DFT-PBE predicts that the neutral Al_Ga defect (site 4 of 4) in ordered Ga0.8Al0.2Sb in Cm, #8 (30-atom cell) has a calculated energy separation between the highest filled and lowest empty states of 0.000 eV. MACE-MPA-0 (machine-learned potential) gives RuRhCoAl3 in Amm2, #38 a G_Hill of 119.9 GPa, a polycrystalline Young's modulus (Hill) of 298.4 GPa, a Hill-averaged Poisson ratio of 0.244, a longitudinal wave velocity of the polycrystalline aggregate of 6.952 km s⁻¹, a S-wave velocity of the polycrystalline material of 4.045 km s⁻¹ and a Debye temperature from elastic wave velocities of 568.4 K. DFT-PBEsol gives Ti4Ta2MoWSi8 in Amm2 an atomic volume of 14.7 Å³ per atom. DFT-PBEsol predicts that Hf3SiO8 in Immm has a calculated E_gap of 2.63 eV. SCAN predicts that the N_O defect in bismuth oxysulfide in I4/mmm, #139 (1 in 10) (remark: doubtful: it includes the strain energy of another functional's geometry) has a ΔE_sub of 4.21 eV. DFT-PBE predicts that a neutral N vacancy (site 5 of 6) in GaAl2N3 in P3m1 (48-atom cell, from the pure elements) has an E_f of 5.57 eV. DFT-r2SCAN predicts that a 2D form of Cr2I2ClBr3 (remark: doubtful) has an electron affinity of 5.01 eV. HSEsol predicts that w-indium(III) nitride has a calculated max. energy gap near EF of 0.669 eV and a calculated energy separation between the highest filled and lowest empty states of 0.669 eV. Measurements on InN (P63mc) find a band gap of 0.7 eV (300 K, direct). DFT-PBE gives a 2D form of Al5GaSe3S3 a mixing energy relative to isostructural Ga2SeS and Al2SeS sheets of 4.749 meV per atom. DFT-PBEsol predicts that Pt2AgCu3 in Amm2, #38 has an a of 3.828 angstrom, a unit cell dimension b of 3.692 angstrom, a cell length c of 11.56 angstrom, a density of 13.99 g cm⁻³, a ⟨dNN⟩ of 2.651 angstrom and a min. internuclear distance of 2.636 angstrom. DFT (LDA) gives the neutral Vac_O defect (site 3 of 4) in HAl5O8 in P6_3mc, #186 (28-atom cell, from the pure elements) (remark: doubtful: it includes the strain energy of another functional's geometry) an E_f of 7.43 eV. PBE+D3(BJ) predicts that a 2D form of CdI2-type titanium ditelluride (4 layers) has a vacuum work function of 4.83 eV. Measurements on TiTe2 (1T-CdI2 type, P-3m1) find a work function of 5.5 eV ((001) face, very-low-energy electron diffraction).